Calculated properties

1. orthorhombic NaBaP3O9 (No. 19): PBE a 5.896 Å, b lattice parameter 11.268 Å, cell parameter along the c axis 12.481 Å [observed: a = 5.785, b = 11.055, c = 12.278 Å (diffraction, on the paper's own axes)]
2. triclinic LiAl(PO4)(OH) (No. 2): r2SCAN+D4 formation energy -2.59 eV atom⁻¹
3. gamma-cuprous bromide (No. 216): r2SCAN+rVV10 top Γ-point phonon frequency ν_max with the long-range dipole-dipole (LO-TO) correction 165 cm-1, ω_LO(Γ) 165 cm-1 [observed: zone-centre LO phonon = 165 cm⁻¹ (zincblende)]
4. tetragonal HfAg (No. 129): optB88-vdW volume 19.4 Å^3/atom
5. A15 vanadium-gallium (No. 223): vdW-DF3-opt2 longitudinal sound velocity 5.38 km/s, transverse sound velocity 1.51 km/s, Debye temperature θ_D 215 K [observed: Debye temperature = 310 K (calorimetric, 0 K value, argon-quenched from 1250 °C)]
6. defect chalcopyrite zinc indium telluride, geometry from r2SCAN plus rVV10 nonlocal correlation: DD-r2SCANH with spin-orbit coupling calculated E_g (direct) 1.64 eV [observed: smallest direct gap = 1.87 eV (reflectivity)]
7. eskolaite (chromic oxide): r2SCAN+D3 (remark: in its own antiferromagnetic order) magnetization M 0.00 μB/atom
8. β-sodium tetrahydroborate (No. 137): BLYP (remark: in the model cell's axes, which needn't be the real crystal's) elastic tensor component C11 30.3 GPa, elastic tensor component C12 4.7 GPa, elastic tensor component C13 12.7 GPa, elastic tensor component C33 33.9 GPa, elastic tensor component C44 8.1 GPa, elastic tensor component C66 2.9 GPa
9. kagome Fe3Sn2 (No. 166): BEEF-vdW formation energy 0.03 eV atom⁻¹
10. rhombohedral antimony tritelluride: r2SCAN+rVV10, corrected for spin-orbit coupling calculated E_g (direct) 0.12 eV
11. Sr3Cu2Sc2O5S2 (I4/mmm): HSE06+D3 volume 14.7 Å^3/atom [observed: volume = 15.42 Å³/atom (diffraction)]
12. CdP4 (P21/c): r2SCAN formation energy -0.14 eV atom⁻¹